Crystal; Symmetry; Case; Method; Remark; Result; measured
FeSn2; Fddd; -; r2SCAN; -; "maximum on-site magnetic moment 2.66 μB; saturation magnetization 0.46 T; spin polarization ratio at the Fermi energy (absolute value) 1 %; energy of the lowest non-ferromagnetic order relative to the ferromagnetic state 42 meV per magnetic atom"; FeSn2 (tetragonal, I4/mcm): ordered moment 1.6 μB (for Fe, neutron diffraction)
Sc4In2O9; P-3c1; -; derived from HSE06, and from the study of self-trapping (r2SCAN, with the carrier's self-interaction removed), with any spin-orbit correction; -; calculated bandgap with any SOC correction, minus the depth of the hole polaron level 3.96 eV; -
pseudowollastonite-type strontium metasilicate; -; -; G₀W₀@r2SCAN (with r2SCAN's spin-orbit coupling added); -; "calculated direct QP gap (G₀W₀+SOC) 7.90 eV; calculated minimum direct gap minus fundamental gap from G0W0 with spin-orbit coupling 0.05 eV"; -
BaGe2P2; P42mc; (101) surface; r2SCAN; may be polar; surface energy σ 0.72 J/m²; -
alpha-potassium bifluoride; -; -; r2SCAN+rVV10; -; total magnetic moment per atom 0.00 Bohr magnetons per atom; -
Nb5Ge; Cmmm; (100) surface; r2SCAN; -; surface energy σ 2.18 J/m²; -
AcIr2Zn4; P42/mnm; (201) surface; r2SCAN; -; WF 3.75 eV; -
Ni7CrTa16O48; C2/m; -; r2SCAN+U; -; bulk modulus B 204 GPa; -
Na2ReO3; C2/m; (11-1) surface; r2SCAN; -; surface energy σ 0.99 J/m²; -
chalcopyrite magnesium silicon arsenide; -; -; the study of doping limits (r2SCAN, against HSE06's band edges); -; "upper limit of the Fermi level under n-type doping, measured down from the CBM 0.08 eV; p-type pinning energy relative to the VBM 0.04 eV; higher of the two doping limits, each measured into the gap from its band edge 0.08 eV"; -
Sc2Ir5AlB2; P4/mbm; (311) surface plane; r2SCAN; -; WF 4.58 eV; -
SrGe4O9; P321; -; r2SCAN; -; mean atomic volume 12.7 Å³ per atom; volume 12.60 Å³/atom (293 K, diffraction)
MgZn3Se4; I-42m; -; r2SCANh; -; "calculated direct gap Eg^dir 2.78 eV; calculated band-gap energy (incl. SOC) 2.65 eV; density 4.72 g/cc; formation energy with respect to competing phases 11 meV per atom"; -
SiAs4Se8; F-43m; -; r2SCAN+rVV10; -; total magnetic moment per atom 0.00 Bohr magnetons per atom; -
Mn2Fe21B6; Fm-3m; -; r2SCAN; the magnetic order is undecided; "maximum on-site magnetic moment 3.81 μB; saturation magnetization 1.61 T; spin polarization ratio at the Fermi energy (absolute value) 29 %; energy of the lowest non-ferromagnetic order relative to the ferromagnetic state -11 meV per magnetic atom"; -
CuAu-ordered copper indium telluride; P-4m2; -; HSE06; -; calculated energy gap 0.87 eV; CuInTe2 (I-42d): band gap 0.95 eV
Mg7TeBr12; R-3; -; HSE06; -; "calculated direct gap Eg^dir 4.54 eV; calculated band-gap energy (incl. SOC) 4.38 eV"; -
ZnBe2S3; Fdd2; -; r2SCAN; -; "density 3.11 g/cc; formation energy with respect to competing phases 19 meV per atom; E_coh per atom 4.11 eV per atom"; -
β-iron(II) molybdate; C2/m; u: Fe 0; r2SCAN+U with 0 eV on Fe; -; "oxygen evolution overpotential η 0.57 V; free energy change from *OH to *O 1.59 eV; OH adsorption free energy 0.53 eV"; -
stannite-type Cu2HgSnSe4; -; (102) surface plane; RPBE; on (102), O next to Sn, H to Se; "RPBE energy barrier for dissociative chemisorption of H2O(g) 0.28 eV; activation barrier Ea for H2O(ads) dissociation calculated with the RPBE functional 0.67 eV; transition-state energy ETS for dissociative adsorption of H2O with the RPBE functional 0.282 eV; final-state energy EFS for H2O dissociation (adjacent fragments, RPBE) 0.14 eV"; -
CaY2BeO5; Pnma; -; r2SCAN; -; total magnetic moment per atom 0.00 Bohr magnetons per atom; -
Ca3Al2Si2; Immm; -; r2SCAN; -; minimum anti-site pair energy 0.48 eV; -
HfAl; Pnma; (011) surface; r2SCAN; -; surface energy σ 1.95 J/m²; -
CdGaSbS; Pca21; (010) surface plane, against: water; band alignment (HSE06, as a correction to r2SCAN+rVV10); -; "energy difference EC − E(H⁺/H₂) at pH 7 (HSE06, vacuum scale) 0.24 eV; VBM offset below the O₂/H₂O redox level at pH 7 (HSE06) -0.06 eV; lower of the HER and OER driving forces at pH 7 for the most stable facet (HSE06) -0.06 eV"; -
ZrSn4O10; P-1; -; r2SCAN; -; high-frequency dielectric constant ε∞ (r2SCAN) 4.16; -
IrB (iridium monoboride); P-6m2; B interstitial; r2SCAN; -; "volume change on inserting one B atom 10.8 Å3; change in total magnetic moment of the cell on adding one B atom 0.00 μB"; -
Ag5Al4; P-1; -; r2SCAN; -; "rms Fermi velocity 10.75 10⁵ m/s; a-axis plasma frequency 5.79 eV; b-axis plasma energy ħω_p 5.70 eV; Drude plasma frequency for E ∥ c 6.28 eV"; -
AgCuInGaTe4; I-4; -; r2SCAN+rVV10; -; total magnetic moment per atom 0.00 Bohr magnetons per atom; -
PbCuO2; Imma; -; r2SCAN; -; "rigidity modulus 31 GPa; Young's modulus of elasticity 84 GPa"; -
V5GeSi2; I4/mcm; -; r2SCAN; -; bulk modulus B 197 GPa; -
Cd2SiS4; I-4; -; r2SCAN; -; "density 3.90 g/cc; formation energy with respect to competing phases 23 meV per atom; E_coh per atom 3.43 eV per atom"; -
Sr3Cu8Sn4; P63mc; -; PBEsol; -; E_form -0.28 eV per atom; -